Calculations on In₂AlN₂Sb (P3m1) with PET-MAD-S 1.6 (machine-learned potential) yield a mean atomic volume of 18.5 Å3/atom.

Calculations on Ge₃As₄ (P6₃/m) with DFT-LDA yield a mean atomic volume of 25.5 Å3/atom.

As measured, SnO2 (P42/mnm) has a volume of 11.91 Å³/atom (diffraction). Calculations on SnO₂ (P4₂/nmc) with AM05 yield a mean atomic volume of 11.7 Å3/atom.

When BaSiN2 (Cmce) is measured, the volume is 15.09 Å³/atom (150 K, diffraction). With PBE+D3(BJ), we obtain for BaSiN₂ (R3m) a mean atomic volume of 15.7 Å3/atom.

Calculations on Ti₂V₂Pt₄B₇ (I4/mmm) with DFT (PBE) yield a mean atomic volume of 11.1 Å3/atom.

Calculations on TaWTe4 (P-6m2) with rev-vdW-DF2 yield a mean atomic volume of 26.2 Å3/atom.

Calculations on ordered Hf₀.₄Zr₀.₆N (R3̄m) (+0.5% [010] uniaxial strain) with DFT (PBE) yield a mean atomic volume of 12.0 Å3/atom.

In the lab, unstrained CaCO3 (R-3c) shows a volume of 12.26 Å³/atom (diffraction). With PET-OMat-S (machine-learned potential), we obtain for calcite CaCO₃ (R3̄c) (biaxial ε_∥ = +1.6%, (0001) plane) a mean atomic volume of 12.8 Å3/atom.